First-principles data

When ZnZrO<sub>3</sub> in Pnma is calculated with GW (G0W0 from r2SCAN), the calculated direct band gap is 4.709 eV.

When In3AlAs4 in Pmm2 is calculated with HISS, the calculated direct band gap is 1.353 eV.

When Cs<sub>2</sub>Pd<sub>2</sub>PtSe<sub>4</sub> in Fmmm (-0.75% equibiaxial strain in (010)) is calculated with PBE0, the calculated direct band gap is 2.746 eV.

When ordered AsSbSe<sub>0.5</sub>S<sub>0.5</sub>Te<sub>2</sub> in P2/m is calculated with SCAN0, the calculated direct band gap is 0.831 eV.

We ran HSE06+D3(BJ) on AuNO<sub>2</sub>F<sub>6</sub> in P2/m (under 0.5 GPa pressure) and found that its calculated direct band gap is 4.386 eV.

When Ag<sub>2</sub>SnPbBr<sub>6</sub> in Cm is calculated with B1WC, the calculated direct band gap is 3.636 eV.

When ordered TlGaS<sub>1.5</sub>Te<sub>0.5</sub> in P3m1 (under 1.5 GPa pressure) is calculated with HSE06+D3(BJ), the calculated direct band gap is 0.727 eV.

In the lab, Sc0.2Al0.8N (alloy, P63mc) shows a band gap of 5.0 eV (film, absorption edge from spectroscopic ellipsometry). When ordered Sc<sub>0.2</sub>Al<sub>0.8</sub>N in I-4m2 is calculated with HSE06, the calculated direct band gap is 3.829 eV.

We ran HSE06 on Al3PAsSb in Cm and found that its calculated direct band gap is 1.493 eV.

We ran r2SCAN on Cs<sub>2</sub>MoO<sub>2</sub>S<sub>2</sub> in C2/c (-3.6% equibiaxial strain in (001)) and found that its calculated direct band gap is 2.664 eV.

We ran HSE06 on Y<sub>2</sub>SnS<sub>4</sub> in C2/m and found that its calculated direct band gap is 2.205 eV.

When Li2SrCaBi2 in P-3m1 (on the lattice of Li2SrCaSb2) is calculated with HSE06, the calculated direct band gap is 1.373 eV.